Simulation summary

CuAu-ordered Ga2PAs, +1.6% biaxial strain in the (001) plane
functional: HSE06@PBE
theoretical energy gap: 1.33 eV
expt.: unstrained Ga2PAs (alloy, F-43m): band gap 2.0 eV (300 K)

ZrHfCN (R3m, rhombohedral)
functional: DFT-LDA
density of electronic states g(E) within roughly 0.2 eV on either side of the Fermi level: 0.236 states/eV per atom
Fermi-surface average of v_F: 8.570 10⁵ m/s

NbPbCaKO6 (F-43m, cubic)
functional: DFT (PBEsol)
mass per unit volume: 5.762 g/cm3
mean NN distance: 2.165 angstrom
lattice constant a: 8.183 angstrom
⟨d⟩ from the Pb site to its 6 NNs: 2.130 angstrom

β-silicon nitride, +1% biaxial strain in the (11-20) plane
functional: GFN1-xTB (tight binding)
directional harmonic mean hole mass ⟨1/m_h*⟩⁻¹: 1.672 m_0
strain-induced change in total energy: 2.420 meV atom⁻¹
mean in-plane stress σ_∥ (positive = tensile): 3.391 GPa

NiLi2O2F (C2/m, monoclinic)
functional: PBE+U
volume per atom: 8.5 Å3/atom

θ-aluminium oxide (C2/m, monoclinic)
functional: r2SCAN meta-GGA
theoretical energy gap: 5.55 eV
expt.: band gap 7.4 eV (θ)

cubic lanthanum aluminum oxide, +3% uniaxial strain along [001], other dimensions held
functional: HSE06@PBE
theoretical min. direct gap: 5.055 eV
expt.: unstrained LaAlO3 (R-3c): band gap 5.6 eV (single crystal, optical measurement)

In3ScO6 (R3, rhombohedral)
functional: TPSS
remark: doubtful: it includes the strain energy of another functional's geometry
E_f: -2.10 eV per atom

CoNi3Si8 (C2/m), -2% biaxial strain in the (100) plane
functional: DFT (PBEsol)
lattice constant a: 12.72 angstrom
b lattice parameter: 3.717 angstrom
cell parameter along the c axis: 6.415 angstrom
mass per unit volume: 5.109 g/cm3
mean NN distance: 2.282 angstrom
shortest center-to-vertex distance in the Ni coordination polyhedron: 2.290 angstrom

vanadium ditelluride (VTe2), 2D sheet
functional: r2SCAN meta-GGA
remark: doubtful
density of electronic states g(E) within roughly 0.2 eV on either side of the Fermi level: 0.605 states/eV per atom
spin polarization ratio near the Fermi energy: 74.56 %

ZrHf3Se8 (C2/m, monoclinic), +2% biaxial strain in the (100) plane, other dimensions held
functional: DFT (PBE)
remark: doubtful
electron effective mass: 0.52 m_0

TiAl2BaO6 (R32, rhombohedral)
functional: MACE-MPA-0 (machine-learned potential)
volume per atom: 11.2 Å3/atom

InScO3 (R3c, rhombohedral), -1% biaxial strain in the (0001) plane
functional: PET-OMAD-S (machine-learned potential)
volume per atom: 12.1 Å3/atom

AlB2N3 (Cmc21, orthorhombic), -0.8% biaxial strain in the (010) plane
functional: DFT (PBE)
volume per atom: 7.2 Å3/atom

cadmium(II) fluoride (CdF2), 2D sheet
functional: DFT-LDA
theoretical energy gap: 3.68 eV

Ti2ZrHf3N6 (C2/m, monoclinic)
functional: DFT-LDA
density of electronic states g(E) within roughly 0.4 eV on either side of the Fermi level: 0.386 states/eV per atom